compound; symmetry; system; method; remark; result; experiment
O₆TaTiV; P4₂nm, no. 102; -; r2SCAN+U; -; bulk elastic modulus 233 GPa; -
O₂PbPd; Pccm, no. 49; -; r2SCAN+rVV10; -; magnetic moment 0.00 μB/atom; -
rhombohedral HgO₃Ti; R3c, no. 161; -; r2SCANh; -; magnetic moment 0.00 μB/atom; -
BiNiO3; P-1; temperature: 300; r2SCAN+U; -; "relative weight of four-phonon processes in the scattering of heat-conducting phonons at 300 K (r2SCAN+U Boltzmann transport) 5.6 %; mean free path at which the normalized cumulative κ_ph reaches 0.5 at 300 K in r²SCAN+U BTE calculations 44.7 nm"; -
V4PtAu5N2; P-6m2; -; r2SCAN; the magnetic order is undecided; "largest atom-resolved magnetic moment 0.70 Bohr magnetons; magnetisation μ_0M 0.00 T; magnitude of the spin polarization at the Fermi level 0.00 %; magnetic energy difference ΔE = E_other − E_FM (lowest-energy other order) -7 meV per magnetic atom"; -
C₄LiO₂Ti₅; P3̄m1, no. 164; -; PBEsol; -; bulk resistivity at room temperature 15.3 μΩ-cm; -
NaLi11Ag6BiSb5; P-4m2; -; r2SCAN; -; magnetic moment 0.00 μB/atom; -
S₈Zr₇; Fm3̄m, no. 225; -; r2SCAN; -; magnetic moment 0.00 μB/atom; -
K2ZnV2O7; P-421m; -; HSE06; -; theoretical min. direct gap 4.87 eV; -
N₇NaP₄; C2/c, no. 15; -; the Bethe-Salpeter equation (on r2SCAN's bands); -; "lowest singlet exciton binding energy from the Bethe–Salpeter equation 0.586 eV; E(first bright exciton) − E(S_1) 345 meV; splitting between the lowest singlet and the first non-dark singlet 76 meV; E(S_1) − E(T_1) 164.4 meV"; -
AuBiInPt; P3m1, no. 156; -; r2SCAN; -; formation energy per atom -0.30 eV/atom; -
NaO₃V; Cc, no. 9; -; r2SCAN; -; theoretical energy band gap 2.42 eV; NaO3V (C2/c): band gap = 3.1 eV (powder, 295 K, diffuse reflectance)
Al₂Na₄NbO₁₀Ta; Pm, no. 6; -; at 0 K, r2SCAN; -; "maximum clamped Pockels coefficient r^S 74.65 pm/V; constant-strain EO figure of merit n³r in the most favorable direction 546.2 pm/V; max. n³r^S/ε (ε parallel to the field) 10.31 pm/V"; -
B₆ScTiZr; P6̄m2, no. 187; -; r2SCAN; -; "modulus of rigidity 237 GPa; Young's modulus E 530 GPa"; -
CrN₂(202̄3) slab; P6₃/mmc, no. 194; spin-restricted; r2SCAN; may be polar; specific surface energy 2.77 J/m^2; -
As₂Fe₂Mn₃S; I4/mmm, no. 139; -; r2SCAN; -; formation energy per atom -0.46 eV/atom; -
Ca₂O₇V₂; P2₁/c, no. 14; temperature: 300; HSE06; -; HSE06 κ_ph(300 K) along the crystallographic c axis from the Peierls–Boltzmann equation 1.98 W m⁻¹ K⁻¹; -
As₆Hf₄Ru₇; Im3̄m, no. 229; -; PBEsol; -; cell volume per atom 15.4 Å³/atom; -
HgAsP; Pna21; -; r2SCAN+rVV10; -; "density 6.88 g/cm³; ΔE vs. competing phases 41 meV/atom; cohesive energy 2.41 eV/atom"; -
O₁₂Tm₂W₃; Pba2, no. 32; -; r2SCANh, of the electrons alone, at long wavelengths; -; "refractive index (RI) 1.742; birefringence 0.040"; -
Tl2BaSnTe4; P-421c; -; r2SCAN+rVV10; -; ΔE vs. competing phases -3 meV/atom; -
BH₂NO; P2₁2₁2₁, no. 19; -; HSE06; -; theoretical min. direct gap 7.95 eV; -
LaPdBi; F-43m; (110) surface; r2SCAN; -; specific surface energy 0.96 J/m^2; -
BiNa₃O₂₄Rh₅Sm₄Ta₃; P2₁/m, no. 11; -; r2SCAN; -; cell volume per atom 11.8 Å³/atom; -